Computed values

Formula & Symmetry & System & Functional & Remark & Calculated E_gap [eV] & measured \\
\hline
SiCO4 (010) & Cc & 7.8 Å thick film & PBE0@PBE & - & 8.53 & - \\
rock-salt ZrN (001) & - & 4.6 Å thick film & RPBE & - & 0.00 & bulk ZrN (NaCl type, Fm-3m): band gap 0 eV (a metal, no gap) \\
MoSeTe & Cm & 2D slab, 2L & r2SCAN+rVV10 & - & 1.14 & - \\
KLuF4 & R-3m & (11-20) surface, 7.7 Å film & HSE06@PBE & - & 8.84 & - \\
In6P3SbAs2 & P31m & - & HSE06 & - & 0.62 & - \\
Nb2S5 & Pmmn & (010) surface, 7.5 Å film & r²SCAN & - & 0.00 & - \\
NbCr2 & P6_3/mmc & - & PBEsol & - & 0.00 & - \\
rutile TiO2 (101) & P4_2/mnm & 7.4 Å thick film & AM05 & - & 1.89 & bulk TiO2 (rutile, P42/mnm): band gap 3.03 eV (direct forbidden) \\
HgZnSTe & Cm & - & PBE & - & 0.00 & - \\
Ni2SiGe & Pmc21 & (010) surface, 11.3 Å film & r²SCAN & - & 0.00 & - \\
TaMoSe4 & Cm & 2D slab, 1 monolayer & MS2 & - & 0.00 & - \\
BiSb3I12 & R3 & - & HSE06 & - & 2.62 & - \\
Sr2TiSnO6 & I4/m & - & PBEsol0 & - & 5.51 & - \\
Hf2TiGeO8 & P2 & - & PBEsol & - & 3.07 & - \\
monoclinic InSe & C2/m & sheet, 2 layers & LDA & - & 1.45 & InSe (gamma, layered, R3m): optical gap 1.69 eV (few layers, 3 layers, 300 K, photoluminescence) \\
CsLiCrO4 (110) & F-43m & 11.6 Å thick film & PBE0 & doubtful & 4.56 & - \\